Calculated properties

Crystal	Space group	System	experiment	Method	Volume [Å3/atom]
Cs₂BrI	P4/mmm	-1% equibiaxial strain in (001)	-	PBE	46
ZrFe₂SrO₆	P4/mmm	at 16 GPa	-	MACE-MPA-0 (machine-learned potential)	11
Cu2O	Pn-3m	-	volume 12.96 Å³/atom (diffraction)	rSCAN	13
TiZrHf₂O₈	C222	-	-	PBE	14
AlCl₃	C2/m	-	volume 22.09 Å³/atom (diffraction)	PBE+D3(BJ)	22
NbAl₂	Fddd	-	-	PET-OMat-S (machine-learned potential)	17
PtTaSe₂Te₂	P2/m	-	-	rev-vdW-DF2	26
TiTaNbRu3	Amm2	-2.4% biaxial strain in the (010) plane	-	PET-OMAD-S (machine-learned potential)	15
InCuSe₂	P4̄m2	-2% equibiaxial strain in (001)	unstrained InCuSe2 (I-42d): volume 24.24 Å³/atom (diffraction)	WC	24
rutile NbO₂	-	at 12 GPa	NbO2 (I41/a) at ambient pressure: volume 11.68 Å³/atom (diffraction)	r2SCAN	11
AuAsP₂Se₇	C2	-	-	SevenNet-l3i5+D3(BJ) (machine-learned potential)	25
AlAgO₂	P4/mmm	-	AlAgO2 (P63/mmc): volume 11.09 Å³/atom (diffraction)	LDA	12
Bi₃InGa₂	P3̄m1	-	-	PBEsol	26
Zn₄S₃Se	P3m1	-	-	PBEsol	20
GaBNP	P6̄m2	-	-	rev-vdW-DF2	18
ZrSiO₄	Cmmm	-	ZrSiO4 (I41/amd): volume 10.99 Å³/atom (diffraction)	SevenNet-l3i5 (machine-learned potential)	11
In5GaN6	Cm	+0.8% uniaxial strain along [001]	-	GFN1-xTB (tight binding)	17
SnIn₄Ni₅	Cm	-	-	r2SCAN	17
GeSi₇	P4̄3m	uniaxial strain ε = -2% along [111]	-	GFN1-xTB (tight binding)	22
InGa₅N₆	P3m1	-	-	r2SCAN	12
Ga₃P₂N	Cc	-	-	PBE	17
InGaP2	Pmn21	+2% uniaxial strain along [100]	-	PBEsol	23
NbTaO₅	Pmn2₁	-	-	PET-MAD-S 1.6+D3(BJ) (machine-learned potential)	14
Al3P2As	P3m1	+0.75% uniaxial strain along [1-100]	-	GFN1-xTB (tight binding)	22